Calculated properties

PBEsol predicts that Ba₂FeTaO₆ [P4/mmm] has a volume of 13.2 Å³ per atom. LAK gives Ba2CeMoS6 [P4/mmm] (remark: doubtful) a spin polarisation near the Fermi level of 99.48 % and a largest spin moment on one atom of 1.650 μB. rev-vdW-DF2 predicts that a two-dimensional (2D) nanosheet of Mo₂SSe₃ (uniaxial strain of +4% parallel to the shortest primitive vector) has an energy relative to the unstrained cell of 15.50 meV/atom and a uniaxial stress, positive in tension of 3.795 N/m. PBEsol predicts that MgIn₂Te₄ [I4̄] (cell parameters taken from CdIn₂Te₄) has a mean distance to the nearest neighbour of 2.805 Å and a mean distance from the Mg site to its 4 nearest neighbours of 2.806 Å. SevenNet-l3i5 (machine-learned potential) predicts that Sn₂Al₅ [I4/mmm] (remark: without LO-TO splitting) has a highest zone-center phonon of 259 cm⁻¹. PET-OMAD-S (machine-learned potential) predicts that GaAl2AsSb2 [P3m1] has a bulk modulus of 54 GPa. AM05 predicts that Ba₂FeNbO₆ [P4/mmm] (-0.8% biaxial strain parallel to (110)) has a density of states within about 0.2 eV of the Fermi level of 0.263 states/eV per atom, a spin polarisation near the Fermi level of -40.27 % and a largest spin moment on one atom of 3.257 μB. PBEsol predicts that Cd₂SSe [P3m1] (+1.5% biaxial strain parallel to (0001)) has a volume of 26.9 Å³ per atom. PBE+D3 gives AgCuCl₂ [R3̄m] (P = 16 GPa) a calculated smallest direct gap of 0.568 eV. HSE06 predicts that W4S5Se3 [Pm] (Pm order with 55% unlike pairs) has a calculated band gap of 1.37 eV. LDA gives Mg₂Hg₃O₅ [Imm2] (remark: doubtful: the gap is so narrow that the bands may be inverted) an electron effective mass of 0.26 electron masses. MACE-MPA-0 (machine-learned potential) gives BaAl₂TiO₆ [P4/mmm] (remark: without LO-TO splitting) a highest zone-center phonon of 895 cm⁻¹. PBEsol gives cubic NiRh₂O₄ (remark: not the ground state) a density of states within about 0.4 eV of the Fermi level of 0.706 states/eV per atom and a largest spin moment on one atom of 1.173 μB. When unstrained CdGa2Se4 (I-4) is measured, the electron mass is 0.14 m_e (single crystal, 13 K, analysis of measured exciton spectra). PBEsol gives defect chalcopyrite CdGa2Se4 [I-4] (+2% biaxial strain in the (110) plane) an electron effective mass of 0.13 electron masses. Experimentally, ZrN (Fm-3m) has a C44 of 138 GPa (295 K, neutron scattering), a Poisson's ratio of 0.25 and a Debye temperature of 515 K (B1, calorimetric, computed per mole of metal atoms, not per mole of all atoms, low-temperature specific heat). PBE predicts that rock-salt ZrN [Fm3̄m] has an elastic constant C44 of 119.0 GPa, a Poisson's ratio (Hill average) of 0.249, a longitudinal speed of sound in a polycrystal of 7.921 km/s, a transverse speed of sound in a polycrystal of 4.580 km/s and an elastic Debye temperature of 657.9 K. MACE-MPA-0 (machine-learned potential) predicts that Li₂TaNbO₆ [R3̄] ([0001] axis strained uniaxially by +0.8%) has a volume of 11.1 Å³ per atom. r2SCAN gives Sr₃HfTi₂O₉ [P4/mmm] (+1.6% biaxial strain parallel to (110)) a lattice constant a of 4.006 Å, a lattice constant c of 12.08 Å, a density of 5.834 g/cm³, a mean distance to the nearest neighbour of 2.144 Å, a shortest distance from Ti to its first shell of neighbours of 1.953 Å and a longest distance from Ti to its first shell of neighbours of 2.003 Å. PBEsol predicts that InGaN₂ [Cm] (-1.5% biaxial strain parallel to (010)) has a longest distance from N to its first shell of neighbours of 2.176 Å and a strain normal to the (010) plane of 1.256 %. r2SCAN gives FeV₂P₂O₁₀ [P2₁/c] a magnetic moment of 0.40 μB per atom. PBEsol gives PbGe5 [P21] a formation energy of 0.18 eV per atom. PBEsol gives ScTlS₂ [P6₃/mmc] ((101̄0) biaxial strain, ε_∥ = +2%, ε_⊥ = 0) a calculated smallest direct gap of 1.626 eV. r2SCAN gives In₆Al₂N₇Sb [Cm] (remark: doubtful) a density of states within about 0.4 eV of the Fermi level of 0.085 states/eV per atom. MACE-MPA-0 (machine-learned potential) predicts that Sr₂HfNbO₆ [P4/m] has a bulk modulus of 151 GPa. MACE-MPA-0 (machine-learned potential) gives a two-dimensional (2D) nanosheet of TaMoO₄ (in-plane ε_xx = ε_yy = -0.75%) an energy relative to the unstrained cell of 2.074 meV/atom and a mean in-plane stress, positive in tension of -1.688 N/m.